{"formula": "SrAs2P", "sg": "C2/m", "xc": "r2SCAN+rVV10", "volume [Å³ per atom]": 24}
{"formula": "Ge₄Se₉", "sg": "Pca2₁", "xc": "r2SCAN+D4", "volume [Å³ per atom]": 30, "lab value": "volume = 28.94 Å³/atom (291 K, diffraction)"}
{"formula": "Zr₂ZnAs", "sg": "P4/nmm", "xc": "r²SCAN", "volume [Å³ per atom]": 22}
{"formula": "Zn2Al2S5", "sg": "P21", "xc": "r2SCAN+rVV10", "volume [Å³ per atom]": 20}
{"formula": "Ti8O13", "sg": "C2/m", "case": "no spin", "xc": "r²SCAN", "volume [Å³ per atom]": 11}
{"formula": "CdBeS₂", "sg": "I4̄2d", "xc": "r²SCAN", "volume [Å³ per atom]": 19}
{"formula": "Sc₈C₃OS₄", "sg": "R3̄m", "xc": "PBEsol", "volume [Å³ per atom]": 14}
{"formula": "CaBi₂Te₄", "sg": "R3̄m", "xc": "HSEsol", "volume [Å³ per atom]": 34}
{"formula": "ScSbTe₃", "sg": "Pnma", "xc": "HSE06+D3", "volume [Å³ per atom]": 30}
{"formula": "CuIn₂Se₄", "sg": "I4̄", "xc": "r2SCAN+rVV10", "volume [Å³ per atom]": 26}
{"formula": "Ag₂CdSnTe₃Se", "sg": "Cm", "xc": "r2SCAN+rVV10", "volume [Å³ per atom]": 32}
{"formula": "NiVO₄", "sg": "C2/c", "xc": "HSE06", "volume [Å³ per atom]": 11}
{"formula": "body-centered cubic V", "xc": "r2SCAN+rVV10", "volume [Å³ per atom]": 13, "lab value": "volume = 13.89 Å³/atom (diffraction)"}
{"formula": "Sc₃RuB₇", "sg": "Cmcm", "xc": "r²SCAN", "volume [Å³ per atom]": 10}
{"formula": "Ta₇B₄C₄", "sg": "Immm", "xc": "r²SCAN", "volume [Å³ per atom]": 11}
{"formula": "Y₂AgS", "sg": "R3̄m", "xc": "r²SCAN", "volume [Å³ per atom]": 24}
{"formula": "TiS2", "sg": "R-3m", "xc": "optB86b-vdW", "volume [Å³ per atom]": 21, "lab value": "TiS2 (C2/m): volume = 39.12 Å³/atom (diffraction)"}
{"formula": "CsPrCdTe₃", "sg": "Cmcm", "xc": "r2SCAN+rVV10", "volume [Å³ per atom]": 39, "lab value": "volume = 38.59 Å³/atom (293 K, diffraction)"}
{"formula": "B2 OsAl", "xc": "PBEsol", "volume [Å³ per atom]": 13}
{"formula": "wurtz-stannite Cu₂MgSiSe₄", "xc": "HSE06", "volume [Å³ per atom]": 22, "lab value": "volume = 21.98 Å³/atom (293 K, diffraction)"}
{"formula": "La₄Ga₂O₉", "sg": "P2₁/c", "xc": "HSE06", "volume [Å³ per atom]": 16, "lab value": "volume = 16.34 Å³/atom (diffraction)"}
{"formula": "Ta₃Ni₂Si", "sg": "Fd3̄m", "xc": "r²SCAN", "volume [Å³ per atom]": 14}
{"formula": "Pb5Zr2Ti3O15", "sg": "Cmm2", "xc": "r²SCAN", "volume [Å³ per atom]": 14}
{"formula": "CuAu-I ordered InGaAs₂", "xc": "r²SCAN", "volume [Å³ per atom]": 26}
{"formula": "Ni₂Mn₃O₈", "sg": "C2/m", "xc": "r2SCAN+U", "volume [Å³ per atom]": 10}
{"formula": "Zn2In2S5", "sg": "P63mc", "xc": "r2SCAN+rVV10", "volume [Å³ per atom]": 22, "lab value": "Zn2In2S5 (R3m): volume = 22.00 Å³/atom (diffraction)"}
{"formula": "BaCr₂O₄", "sg": "Pmmn", "xc": "r²SCAN", "volume [Å³ per atom]": 13, "lab value": "volume = 13.37 Å³/atom (diffraction)"}
{"formula": "zinc-blende MnN", "sg": "F4̄3m", "xc": "PBEsol", "volume [Å³ per atom]": 9}
{"formula": "RaZr6O13", "sg": "P-1", "xc": "r2SCANh", "volume [Å³ per atom]": 14}
{"formula": "ZnGa₂", "sg": "Fddd", "xc": "r2SCAN+rVV10", "volume [Å³ per atom]": 17}
{"formula": "Zn₂MoO₄(SeO₃)", "sg": "P2₁", "xc": "HSE06", "volume [Å³ per atom]": 14, "lab value": "volume = 13.87 Å³/atom (293 K, diffraction)"}
{"formula": "perovskite CaTiO₃", "sg": "Pnma", "xc": "r²SCAN", "volume [Å³ per atom]": 11, "lab value": "volume = 11.17 Å³/atom (diffraction)"}